Computed values

As measured, FeO (Fm-3m) has an ordered moment of 4.03 μB (for Fe, for the composition Fe₀.₉₉O, at 8 K, by neutron diffraction, on a powder).
Task: estimate the DFT-PBE result for FeO in P42/mmc (remark: not the ground state).
Answer: density of states within about 0.2 eV of the Fermi level 0.948 states/eV per atom, mean Fermi velocity 1.821 10⁵ m/s, spin polarisation near the Fermi level -61.89 % and largest spin moment on one atom 1.962 μB

Task: estimate the DFT-PBE result for AlMn₂V in P4/mmm (remark: doubtful).
Answer: volume 12.3 Å³/atom

Task: estimate the PET-MAD-S 1.6+D3(BJ) (machine-learned potential) result for AlGaAsSb in R3m (+2% (0001) biaxial strain, out-of-plane dimension fixed).
Answer: energy relative to the unstrained cell 9.201 meV/atom and mean in-plane stress, positive in tension 2.773 GPa

Experiment gives MnB2 (P6/mmm) an ordered moment of 2.6 μB (powder, for Mn, neutron diffraction).
Q: What does DFT-PBE give for MnB₂ in P6/mmm (remark: not the ground state)?
A: The density of states within about 0.2 eV of the Fermi level is 0.319 states/eV per atom, the mean Fermi velocity is 4.757 10⁵ m/s, the spin polarisation near the Fermi level is 1.15 % and the largest spin moment on one atom is 1.815 μB.